Computed values

* TiPtRu2Si4 (Pm): MACE-MPA-0 (machine-learned potential) bulk modulus 160 GPa
* InNbO4 (P2/c), (001) biaxial strain, ε = +1%: MGGAC (remark: doubtful) mean electron mass 1.89 electron masses
* C8H8I4 (P21/c), +2% axial strain in the [010] direction: HSE06+D3(BJ) volume 15.0 Å³ per atom
* C31H19N3 (Cc): DFT-LDA mean electron mass 5.87 electron masses
* C20H14S2 (P21/c), at 3 GPa: rVV10 volume 8.6 Å³ per atom [measured: C20H14S2 (P21/c) at ambient pressure: volume 10.11 Å³/atom (93 K, diffraction)]
* Ba2In7Sn (P-4m2), at 0.5 GPa: r2SCAN meta-GGA volume 30.3 Å³ per atom
* Pd3Ag2Sn (Cmmm): revTPSS density of states within about 0.2 eV of the Fermi level 0.281 states/eV per atom
* HfTe2 (P63mc): r2SCAN+rVV10 density 7.635 g/cm³, mean distance to the nearest neighbour 2.882 Å, lattice constant a 3.977 Å, lattice constant c 13.78 Å, mean distance from the Hf site to its 6 nearest neighbours 2.883 Å
* Ag2Te2S (C2/m): HSE06 hybrid DFT density of states within about 0.2 eV of the Fermi level 0.358 states/eV per atom
* Mo2Ir3Co3 (P-6m2): MS2 (remark: doubtful: it includes the strain energy of another functional's geometry) energy of formation -0.21 eV per atom
* SnY4S7 (P-3m1), at 1 GPa: optPBE-vdW volume 25.2 Å³ per atom
* Sr2CaGa2P4 (P1), +1.5% axial strain in the [100] direction: r2SCAN meta-GGA hole mass (harmonic mean over directions) 0.361 m_e
* MoCoIrGe (F-43m): r2SCAN meta-GGA density of states within about 0.2 eV of the Fermi level 0.437 states/eV per atom, mean Fermi velocity 3.306 10⁵ m/s, shear modulus (Hill average) 86.94 GPa, Young's modulus (Hill average) 235.4 GPa, elastic constant C11 334.7 GPa, elastic constant C12 234.9 GPa
* Mg3TeSe2 (Immm): GGA-PBEsol bulk modulus 59 GPa
* TiMo2Mn (F-43m): r2SCAN meta-GGA volume 14.4 Å³ per atom
* C (Ia-3): r2SCAN meta-GGA computed band gap 2.68 eV [measured: C (diamond, Fd-3m): band gap 5.45 eV (undoped)]
* Nb2Rh2InSb (I-42d): DFT-LDA computed band gap 0.24 eV
* BaIn6Si2 (P4/mmm), lattice parameters set to BaIn6Al2 values: HSE06 hybrid DFT computed band gap 0.00 eV
* GaCoF6 (R-3), at 5 GPa: PET-OMat-S (machine-learned potential) volume 10.6 Å³ per atom
* Hf6Al2O (P-3m1): GGA-PBEsol energy of formation -0.79 eV per atom
* VSi4C5 (R3m), on the lattice of HfSi4C5: r2SCAN meta-GGA mean distance to the nearest neighbour 1.935 Å, mean distance from the V site to its 4 nearest neighbours 2.009 Å
* Sc4TiAsTe2 (P2/m): r2SCAN meta-GGA (remark: not the ground state) density 4.814 g/cm³, mean distance to the nearest neighbour 2.793 Å, lattice constant a 6.681 Å, lattice constant b 3.858 Å, lattice constant c 7.783 Å, β of the conventional cell 106.4 °
* ZnTe (P63/mmc), at 2 GPa: vdW-DF-C09 volume 27.4 Å³ per atom [measured: ZnTe (F-43m) at ambient pressure: volume 28.22 Å³/atom (diffraction)]
* Co2HfSi2 (I4/mmm): GGA-PBEsol density of states within about 0.2 eV of the Fermi level 0.506 states/eV per atom